| Formula | Symmetry | Case | Functional | Remark | Computed bandgap [eV] | observed |
|---|---|---|---|---|---|---|
| zinc-blende AlP | F-43m | +2.25% shear strain between [110] and [001] | PBE+D3 | - | 1.55 | unstrained AlP (F-43m): band gap 2.45 eV (300 K, indirect absorption edge) |
| IrAg | Cmmm | - | r2SCAN+rVV10 | - | 0.00 | - |
| Pb₈S₆SeTe | R3̄m | under uniaxial strain of -1.5% in the [0001] direction, other dimensions fixed | WC | - | 0.25 | - |
| InGa₂PAs₂ | P3m1 | - | DFT-HSE06 | - | 0.56 | - |
| Mg2PbZnTe4 | R3m | - | PBE0 | - | 2.43 | - |
| SrSnO₃ | Imma | - | AM05 | - | 1.39 | SrSnO3 (Pnma): band gap 4.0 eV (approximate value) |
| GaPbTe | R3̄m | biaxial ε_∥ = -0.5%, (0001) plane | rev-vdW-DF2 | - | 0.00 | - |
| Zn₂PBr | P6̄m2 | - | DFT (LDA) | - | 0.00 | - |
| MgZn₃S₄ | Pmn2₁ | - | HSE06@PBE | - | 3.66 | Zn0.75Mg0.25S (alloy, P63mc): band gap 3.95 eV (film, 300 K, optical transmission) |
| rock-salt BaTe | - | - | HSE06@PBE | - | 2.19 | - |
| Li5PS4Cl2 | Amm2 | -0.75% uniaxial strain along [010] | DFT-HSE06 | - | 3.93 | - |
| R8 Si | R-3 | - | GFN1-xTB (tight binding) | doubtful: so small a gap may close between the k-points | 0.02 | Si (cubic, Fd-3m): band gap 1.11 eV |